Calculated properties

Q: What does PET-OMat-S (machine-learned potential) give for trigonal InGaAlN3 (space group P3m1, no. 156) ((11-20) plane strained biaxially by -2%)?
A: The volume is 12.4 Å^3/atom.

Q: What does DFT-PBEsol give for tetragonal Ir2Ni2GeSi (space group P4mm, no. 99)?
A: The volume is 12.6 Å^3/atom.

Task: estimate the hybrid DFT (HSE06) result for L12 Pt3Al ((001) plane strained biaxially by -3.6%).
Answer: volume 14.1 Å^3/atom

Q: What does DFT (r2SCAN) give for trigonal Ti3VAl2C2 (space group P3m1, no. 156)?
A: The volume is 13.3 Å^3/atom.

Task: estimate the MACE-MPA-0 (machine-learned potential) result for monoclinic Na2LaBiSe4 (space group P2/m, no. 10).
Answer: volume 28.4 Å^3/atom

Q: What does DFT-PBEsol give for orthorhombic FrCs3Br4Cl4 (space group Amm2, no. 38)?
A: The volume is 40.5 Å^3/atom.

Q: What does PET-MAD-S 1.6 (machine-learned potential) give for Hf2TiN2 (space group R3m)?
A: The volume is 13.1 Å^3/atom.

Q: What does DFT (r2SCAN) give for tetragonal Y3Ni2O6 (space group I4/mmm, no. 139)?
A: The volume is 11.9 Å^3/atom.

Task: estimate the DFT-PBEsol result for monoclinic In4PN2Sb (space group Pm, no. 6).
Answer: volume 21.3 Å^3/atom

Q: What does r2SCAN+D3(BJ) give for HfZrO (space group P3m1)?
A: The volume is 15.5 Å^3/atom.

Q: What does r2SCAN+D3(BJ)+SOC give for orthorhombic Ba3CaS4 (space group Cmmm, no. 65)?
A: The volume is 30.2 Å^3/atom.

Task: estimate the PBE0 result for monoclinic Hg2Zn2Se3Te (space group C2, no. 5).
Answer: volume 27.4 Å^3/atom

Task: estimate the DFT-PBEsol result for Ge3Pb5 (space group R3m).
Answer: volume 33.8 Å^3/atom

Q: What does hybrid DFT (HSE06) give for tetragonal NbPtCu2 (space group P4/mmm, no. 123)?
A: The volume is 14.6 Å^3/atom.

Task: estimate the DFT-PBEsol result for tetragonal MgSc2SiO6 (space group I4/m, no. 87).
Answer: volume 9.4 Å^3/atom

Task: estimate the MS-B86bl result for cubic NiPt3Si8 (space group Pm-3m, no. 221).
Answer: volume 15.3 Å^3/atom

Task: estimate the vdW-DF3-opt2 result for tetragonal Ba2SrIn (space group P4mm, no. 99).
Answer: volume 46.0 Å^3/atom

Task: estimate the PET-MAD-S 1.6 (machine-learned potential) result for hexagonal ZrVB4 (space group P6/mmm, no. 191).
Answer: volume 9.0 Å^3/atom

Task: estimate the AM05 result for GaNbO4 (space group I-4m2).
Answer: volume 12.4 Å^3/atom
Experiment gives GaNbO4 (C2) a volume of 12.59 Å³/atom (diffraction).

Q: What does DFT-PBEsol give for rhombohedral Ga4AlSbAs4 (space group R3m, no. 160)?
A: The volume is 23.9 Å^3/atom.

Task: estimate the hybrid DFT (HSE06) result for SrCuIrGe2 (space group I-4m2).
Answer: volume 19.0 Å^3/atom

Task: estimate the DFT-PBEsol result for cubic Zn4SnGeO8 (space group F-43m, no. 216).
Answer: volume 11.0 Å^3/atom

Task: estimate the SevenNet-l3i5 (machine-learned potential) result for beta-Ga2O3 (space group C2/m).
Answer: volume 11.0 Å^3/atom
Experiment gives it a volume of 10.44 Å³/atom (273 K, diffraction).

Q: What does optB88-vdW give for orthorhombic Ta5Ru (space group Cmmm, no. 65)?
A: The volume is 17.3 Å^3/atom.

Q: What does DFT (r2SCAN) give for trigonal HfZr3Ge2N2 (space group P3m1, no. 156)?
A: The volume is 15.7 Å^3/atom.

Task: estimate the MACE-MPA-0 (machine-learned potential) result for α-SrSiO3 (space group C2/c) (+3.6% biaxial strain in the (001) plane).
Answer: volume 16.1 Å^3/atom
Measurements on unstrained SrSiO3 (C2/c) find a volume of 14.87 Å³/atom (293 K, diffraction).

Task: estimate the DFT-PBEsol result for zinc blende cadmium(II) telluride (-0.8% uniaxial strain parallel to [110]).
Answer: volume 34.1 Å^3/atom
When unstrained CdTe (F-43m) is measured, the volume is 34.01 Å³/atom (diffraction).

Task: estimate the HSE06+D3(BJ) result for rhombohedral CaAs2S4 (space group R-3m, no. 166).
Answer: volume 20.1 Å^3/atom

Q: What does DFT (r2SCAN) give for tetragonal AgCd2GaSe4 (space group I-42m, no. 121)?
A: The volume is 26.8 Å^3/atom.

Q: What does optPBE-vdW give for orthorhombic cobalt digermanide (space group Pnnm, no. 58)?
A: The volume is 15.6 Å^3/atom.

Task: estimate the DFT (r2SCAN) result for orthorhombic Fe6Co2NiSi3 (space group Imm2, no. 44).
Answer: volume 10.9 Å^3/atom

Q: What does DFT (r2SCAN) give for orthorhombic ScTiIn (space group Cmcm, no. 63)?
A: The volume is 20.9 Å^3/atom.